DFT results

Crystal  Space group  expt.  Functional  Calculated E_gap [eV]
Li1 Na1 O7 S2  #1  -  GW (G₀W₀@r²SCAN)  9.57
Al4 Cu3 Ir1  #229  -  r2SCAN  0.00
C1 Cd1 F1 K1 O3  #188  C1 Cd1 F1 K1 O3 (P-6m2): optical gap 5.46 eV (powder, UV-vis diffuse reflectance)  HSE06  4.95
RaBa2Cl6  Immm  -  HSE06  6.76
Lu2 O2 Te1  #164  -  HSE06  1.05
In1 K1 Mg1 Sb2  #67  -  r²SCAN+rVV10  0.18
Al1 Ge1 H1 Ra1  #31  -  r²SCANh  1.42
Al3 F12 H6 Na1 O2  #166  -  an optimally tuned hybrid  13.64
Cr1 Mg1 O6 V2  #146  -  r²SCAN+rVV10  0.41
NaMnAs  P4/nmm  -  HSE06  1.61
F11 K3 Si2  #12  -  HSE06  10.01
Br8 Pa1 Y1  #13  -  HSE06  3.37
Au1 H3 Na2  #119  -  r2SCAN  0.47
Al1 Cl2 Na1 Se1  #46  -  HSE06  4.48
Ca3Al6(BO3)8  R3  -  DD-r²SCANH  9.39
Cs5 Pt4 Tl1  #111  -  HSE06  0.74